V5Mo [P-3m1, No. 164], +2.4% (0001) biaxial strain
functional: DFT (PBEsol)
remark: doubtful
energy relative to the unstrained cell: 6.977 meV/atom

InGa3O6 [Cm, No. 8]
functional: SevenNet-0 (machine-learned potential)
energy of formation: -1.80 eV/atom

ScNi5 [Cmmm, No. 65]
functional: MACE-MPA-0 (machine-learned potential)
volume: 12.2 Å³/atom
experiment: ScNi5 (P6/mmm): volume 12.34 Å³/atom (diffraction)

SrCa3Hg2Ge2 [P-4m2, No. 115]
functional: DFT (PBEsol)
bulk modulus: 44 GPa

TaCuAl [P4/nmm]
functional: PET-OMat-S (machine-learned potential)
elastic constant C44: 40.87 GPa
Poisson's ratio (Hill average): 0.404

MgCd2ZnSe4 [Pm, No. 6], at a pressure of 0.5 GPa
functional: optB88-vdW
theoretical band gap: 0.93 eV

hexagonal diamond Si, +2% biaxial (11-20) strain at constant perpendicular cell length
functional: spline MEAM (force field)
remark: without LO-TO splitting
top optical phonon: 484 cm-1
experiment: unstrained Si (4-layer polytype, P63/mmc): highest zone-centre phonon 516 cm⁻¹ (powder, Raman at room temperature)

Ca2SeTe [P-6m2, No. 187]
functional: PET-OMAD-S (machine-learned potential)
volume: 34.9 Å³/atom

alpha-quartz SiO2 [P3221]
functional: DD-PBE0
theoretical band gap: 10.04 eV
experiment: band gap 9.0 eV (quartz, approximate)

InZrAg [P63/mmc, No. 194]
functional: PET-MAD-S 1.6 (machine-learned potential)
remark: without LO-TO splitting
top optical phonon: 185 cm-1

MgGa2Al2 [I4/mmm, No. 139]
functional: r2SCAN+SOC
energy of formation: -0.04 eV/atom

InAl3AsSb3 [Cm, No. 8], +3% (001) biaxial strain
functional: SevenNet-0 (machine-learned potential)
lowest optical phonon at the zone centre (negative if imaginary): 49.36 cm⁻¹

Sc3GaN4 [Pmmm, No. 47], +1.6% (010) biaxial strain
functional: PET-OMat-S (machine-learned potential)
volume: 11.4 Å³/atom

MgScAg2 [Fm-3m, No. 225], lattice parameters set to MgScCu2 values
functional: rSCAN
theoretical band gap: 0.00 eV

Hf3B4 [Immm, No. 71]
functional: PET-OMat-S (machine-learned potential)
energy of formation: -0.85 eV/atom

TiRh2Al3 [P4/mmm, No. 123]
functional: DFT (r2SCAN)
energy of formation: -0.91 eV/atom

Ti4Ta4SiGe3 [Amm2, No. 38]
functional: rMS-RPBEl
remark: doubtful: it includes the strain energy of another functional's geometry
energy of formation: -0.51 eV/atom

V3ReW2P6 [P-31m]
functional: hybrid DFT (HSE06)
density of states within about 0.4 eV of the Fermi level: 0.329 states/eV per atom
highest zone-centre vibration of the computed cell: 469.0 cm⁻¹
energy of mixing from VWP2 and VReP2 in the P-3m1 structure: -9.302 meV/atom

Sc3SbBi2 [P-3m1, No. 164], lattice parameters set to Y3SbBi2 values
functional: DFT (PBEsol)
density of states within about 0.2 eV of the Fermi level: 0.213 states/eV per atom

HfSi2GeO8 [Cmmm]
functional: SCAN+rVV10
remark: doubtful: it includes the strain energy of another functional's geometry
energy of formation: -2.83 eV/atom

SrNiCuSi [P63mc]
functional: DFT (PBEsol)
energy of formation: -0.42 eV/atom

WNbC2 [Amm2, No. 38]
functional: hybrid DFT (HSE06)
density of states within about 0.2 eV of the Fermi level: 0.508 states/eV per atom

TaVMoRu [P4mm, No. 99], +1.5% (100) biaxial strain
functional: DFT (r2SCAN)
density of states within about 0.2 eV of the Fermi level: 0.399 states/eV per atom
mean Fermi velocity: 3.794 10⁵ m/s
energy relative to the unstrained cell: 10.66 meV/atom
mean in-plane stress, positive in tension: 7.315 GPa

W3MoAl2C2 [P3m1, No. 156]
functional: PET-OMAD-S (machine-learned potential)
bulk modulus: 171 GPa

ScHfP2 [I41/amd]
functional: DFT (r2SCAN)
energy of formation: -1.58 eV/atom

InGa2AlAs4 [I-42m, No. 121]
functional: rVV10
lowest optical phonon at the zone centre (negative if imaginary): 64.23 cm⁻¹

MgNi5 [Cmmm, No. 65]
functional: DFT-LDA
remark: doubtful: it includes the strain energy of another functional's geometry
energy of formation: 0.00 eV/atom

Mg3ZnO4 [Pm, No. 6]
functional: DFT (r2SCAN)
volume: 11.8 Å³/atom

LiSrSb [P4/nmm]
functional: GAM
volume: 29.4 Å³/atom
experiment: LiSrSb (Pnma): volume 27.29 Å³/atom (diffraction)

tetragonal BiOBr
functional: PBEsol+U
theoretical smallest direct gap: 2.333 eV
experiment: smallest direct gap 3.0 eV (293 K, optical absorption)

CaLiAs [I4/mmm, No. 139]
functional: DFT (r2SCAN)
lowest optical phonon at the zone centre (negative if imaginary): 84.25 cm⁻¹

Si3GeO8 [Pmmm, No. 47]
functional: DD-r2SCANH
theoretical band gap: 8.08 eV